Simulation summary

Calculations on K3B6O10Br in R3m with revPBE yield a cell length a of 10.290 Å and a c of 9.249 Å. In the lab, it shows a = 10.115, c = 8.859 Å (293 K, diffraction).